Simulation summary

PBE predicts that HfMo5CN5 [P3m1] has a N(E) within ~0.4 eV of EF of 0.410 states/eV per atom. PBE+D3(BJ) gives NbMo3S8 [Imm2, No. 44] (+0.5% biaxial strain in the (001) plane) a strain energy Es of 0.249 meV atom⁻¹ and an average in-plane stress (tensile positive) of 0.711 GPa. PBE predicts that TaNbC2 [P4/mmm] (remark: doubtful: it includes the strain energy of another functional's geometry) has an E_form of -0.63 eV/atom. MACE-MPA-0 (machine-learned potential) predicts that zinc-blende indium monoarsenide [F-43m, No. 216] (-3% biaxial strain in the (001) plane) has an atomic volume of 29.1 A^3/atom. As measured, unstrained InAs (F-43m) has a volume of 27.79 Å³/atom (diffraction). PBEsol gives FeCoNi2 [I-4m2, No. 119] (remark: doubtful: it includes the strain energy of another functional's geometry) an E_form of -0.02 eV/atom. LDA predicts that Mg2Zn3SeTe4 [Imm2] has an electron effective mass m* of 0.12 mₑ. rev-vdW-DF2 predicts that TaMoSe4 [P-6m2, No. 187] has an elastic tensor component C33 of 41.42 GPa, an elastic tensor component C44 of 11.80 GPa and a Poisson's ratio (Voigt–Reuss–Hill average) of 0.257. PW91 gives ordered Hf0.25Zr0.75O2 [Amm2, No. 38] (-1% biaxial strain in the (001) plane) a calculated VBM–CBM gap of 4.14 eV.